DFT results

r²SCAN gives BaSrBi4O12 (space group C2/m) an average distance between Sr and its 6 nearest neighbours of 2.620 angstrom and an average distance between Ba and its 6 nearest neighbours of 2.678 angstrom.

SevenNet-0 (machine-learned potential) predicts that Na substituting for Ag in AgGeTaO5 (space group C2/c) (1 in 4) has a substitution energy E_sub of -3.34 eV.

LDA predicts that an oxygen-for-nitrogen substitution (site 1 of 3) in trigonal WNb3CN3 (space group No. 156) (site fraction 1/12) has an average DOS within approximately ±0.4 eV of the Fermi level of 0.127 states/eV per atom.

r²SCAN predicts that hexagonal CoSc6Te2 (space group No. 189) has a lattice parameter a of 7.715 angstrom and a c of 3.768 angstrom. Experimentally, it has a = 7.718 Å (polycrystal, 295 K, powder X-ray diffraction).